{"formula": "Ba4SbTe2Br", "sg": "I4/mmm", "xc": "OFR2", "calculated band gap [eV]": 0.71}
{"formula": "(001) InCu3Au surface", "sg": "Imma", "case": "12.7 Å slab", "xc": "optPBE-vdW", "calculated band gap [eV]": 0.00}
{"formula": "(100) AuPd surface", "sg": "Pmma", "case": "11.7 Å slab", "xc": "HSE06", "calculated band gap [eV]": 0.00}
{"formula": "PtSn2Se6", "sg": "R-3", "case": "ultrathin sheet, 2-layer stack", "xc": "HSE06", "calculated band gap [eV]": 1.96}
{"formula": "YScAgCu", "sg": "P4mm", "xc": "HSEsol", "calculated band gap [eV]": 0.00}
{"formula": "AgRhSr4", "case": "(010)-oriented slab, slab thickness of about 14 Å, indexed in the ordered cell, Sr atoms nearest the surface replaced with Ca", "xc": "HSE06", "calculated band gap [eV]": 0.00}
{"formula": "Au3In2Bi2", "sg": "C2/m", "xc": "HSE06", "calculated band gap [eV]": 0.00}
{"formula": "(100) NiHfSi2 surface", "sg": "P4/nmm", "case": "7.3 Å slab", "xc": "HSE06", "calculated band gap [eV]": 0.00}
{"formula": "(100) OsCs2O2Cl4 surface", "sg": "I4/mmm", "case": "10.8 Å slab", "xc": "HSE06", "calculated band gap [eV]": 3.04}
{"formula": "(110) Bi3LiO4At2 surface", "sg": "Amm2", "case": "5.9 Å slab", "xc": "r2SCAN+D3(BJ)", "calculated band gap [eV]": 1.53}
{"formula": "AgAsO3", "sg": "C2/m", "xc": "PBEsol+D3(BJ)", "calculated band gap [eV]": 0.28}
{"formula": "(11-20) TcCs2F6 surface", "sg": "P-3m1", "case": "12.4 Å slab", "xc": "HSE12s", "calculated band gap [eV]": 0.00}
{"formula": "SnGeHf2Br12", "sg": "C2/m", "xc": "GLLB-SC", "calculated band gap [eV]": 3.58}
{"formula": "ZrS2I2", "sg": "C2/m", "xc": "HSE06+D3", "calculated band gap [eV]": 2.26}
{"formula": "CsLuTe2", "sg": "R-3m", "case": "(11-20) surface, 8.8 Å film", "xc": "r²SCAN", "calculated band gap [eV]": 2.09}
{"formula": "Cs2PoI6", "sg": "Fm-3m", "case": "(111) surface, 13.5 Å film", "xc": "HSEsol", "calculated band gap [eV]": 2.56}
{"formula": "Ca2BN2F", "sg": "Pnma", "case": "(001) surface, 9.9 Å film", "xc": "HSE06", "calculated band gap [eV]": 3.55}
{"formula": "Bi2Ba3", "sg": "P-3m1", "xc": "HSE06", "calculated band gap [eV]": 0.50}
{"formula": "Ga2Au8Sc", "sg": "P-1", "xc": "HSE06", "calculated band gap [eV]": 0.00}
{"formula": "(11-20) CdTlSbCl6 surface", "sg": "P312", "case": "13.7 Å slab", "xc": "HSEsol", "calculated band gap [eV]": 4.09}
{"formula": "(100) FeScC2 surface", "sg": "P4/nmm", "case": "6.6 Å slab", "xc": "HSE06", "calculated band gap [eV]": 0.00}
{"formula": "(100) In2BaTe4 surface", "sg": "I422", "case": "12.7 Å slab", "xc": "HISS", "calculated band gap [eV]": 2.26}
{"formula": "MnS2", "sg": "R-3m", "xc": "HSE06", "remark": "doubtful", "calculated band gap [eV]": 0.36, "experiment": "MnS2 (Pa-3): band gap = 2.0 eV (approximate value quoted from Zhou et al.)"}
{"formula": "CoMn2O6", "sg": "C2/m", "case": "ultrathin sheet, 1-layer slab", "xc": "r²SCAN", "remark": "not the ground state", "calculated band gap [eV]": 0.78}